Computed values

revTPSS run on Cs2Ag2TiS4 (P42/mcm) finished: volume per atom = 27.8 Å³ per atom [measured: volume = 27.35 Å³/atom (153 K, diffraction)]
DFT (r2SCAN) run on stannite Cu2CdSnSe4 (I-42m) finished: volume per atom = 24.5 Å³ per atom [measured: volume = 24.26 Å³/atom (diffraction)]
DFT (r2SCAN) run on roquesite (CuInS2) finished: volume per atom = 21.2 Å³ per atom [measured: volume = 21.20 Å³/atom (diffraction)]
rev-vdW-DF2 run on Cr2(SO4)3 (R-3, no. 148) finished: volume per atom = 12.4 Å³ per atom [measured: volume = 12.30 Å³/atom (diffraction)]
r2SCAN+D3 run on Nd10OSe14 (I41/acd, no. 142) finished: volume per atom = 25.3 Å³ per atom [measured: volume = 25.10 Å³/atom (293 K, diffraction)]
PBE0 run on fluorite TbO2 (Fm-3m, no. 225), 4f electrons treated as valence finished: volume per atom = 11.8 Å³ per atom [measured: volume = 11.81 Å³/atom (diffraction)]
r2SCAN+U, at 300 K with vibrations run on BaMnF4 (Cmc21, no. 36) finished: volume per atom = 16.2 Å³ per atom [measured: volume = 16.13 Å³/atom (296 K, diffraction)]
vdW-DF2 run on Ruddlesden-Popper Sr2TiO4 finished: volume per atom = 14.5 Å³ per atom [measured: volume = 13.58 Å³/atom (diffraction)]
revPBE+D3 run on Ca5(BO3)3F (Cm, no. 8) finished: volume per atom = 12.7 Å³ per atom [measured: volume = 12.59 Å³/atom (diffraction)]
BLYP run on Si2ON2 (Cmc21, no. 36) finished: volume per atom = 12.4 Å³ per atom [measured: volume = 11.76 Å³/atom (diffraction)]
PBE0 run on GaN finished: volume per atom = 11.4 Å³ per atom [measured: volume = 11.52 Å³/atom (diffraction)]
PBE0 run on α-Sn (Fd-3m, no. 227) finished: volume per atom = 35.0 Å³ per atom [measured: volume = 34.19 Å³/atom (diffraction)]
revPBE+D3 run on Ba2BiInSe5 (Cmc21) finished: volume per atom = 29.6 Å³ per atom [measured: volume = 30.29 Å³/atom (293 K, diffraction)]
DFT (r2SCAN) run on L21 Ni2NbAl finished: volume per atom = 13.2 Å³ per atom
DFT (PBE) run on Zn3P2S8 (P-4n2, no. 118) finished: volume per atom = 22.2 Å³ per atom [measured: volume = 21.31 Å³/atom (diffraction)]
optB88-vdW run on Pb3Bi(PO4)3 (Cc, no. 9) finished: volume per atom = 15.0 Å³ per atom
hybrid DFT (HSE06) run on B4C (Cm, no. 8) finished: volume per atom = 7.2 Å³ per atom
MS2 run on NiPS3 (C2/m, no. 12) finished: volume per atom = 19.8 Å³ per atom
DFT (LDA) run on cubic perovskite CsCaCl3 finished: volume per atom = 28.9 Å³ per atom
DFT (r2SCAN) run on Ag2Mo2O7 (P-1) finished: volume per atom = 13.3 Å³ per atom [measured: volume = 13.36 Å³/atom (diffraction)]
DFT (r2SCAN) run on cubic NaClO3 finished: volume per atom = 13.9 Å³ per atom [measured: volume = 14.12 Å³/atom (diffraction)]
r2SCAN-L run on Ta2AlC MAX phase (P63/mmc) finished: volume per atom = 14.3 Å³ per atom
revPBE+D3 run on L21 Cu2MnIn finished: volume per atom = 14.1 Å³ per atom [measured: volume = 15.02 Å³/atom (diffraction)]
BLYP run on CsDyZnTe3 (Cmcm, no. 63) finished: volume per atom = 40.9 Å³ per atom [measured: volume = 35.46 Å³/atom (153 K, diffraction)]
DFT (r2SCAN) run on rock-salt CsH (Fm-3m, no. 225) finished: volume per atom = 32.4 Å³ per atom [measured: volume = 32.40 Å³/atom (diffraction)]
DFT (LDA) run on CsCl-type TiNi finished: volume per atom = 12.7 Å³ per atom [measured: TiNi (P21/m): volume = 13.64 Å³/atom (diffraction)]
r2SCAN+rVV10 run on CsCl-type TmZn finished: volume per atom = 20.9 Å³ per atom [measured: volume = 21.70 Å³/atom (diffraction)]
DFT (PBE) run on CaSnSiO5 (C2/c) finished: volume per atom = 12.7 Å³ per atom [measured: volume = 12.16 Å³/atom (diffraction)]
SCAN run on α-quartz-type GaAsO4 finished: volume per atom = 13.6 Å³ per atom [measured: volume = 13.61 Å³/atom (173 K, diffraction)]
DFT (LDA) run on orthorhombic I finished: volume per atom = 36.9 Å³ per atom [measured: volume = 42.63 Å³/atom (diffraction)]
DFT (r2SCAN) run on Sr2YTaO6 (P21/c) finished: volume per atom = 14.1 Å³ per atom [measured: volume = 14.04 Å³/atom (293 K, diffraction)]
hybrid DFT (HSE06) run on CeCu2Si2 (I4/mmm) finished: volume per atom = 16.8 Å³ per atom [measured: volume = 16.59 Å³/atom (198 K, diffraction)]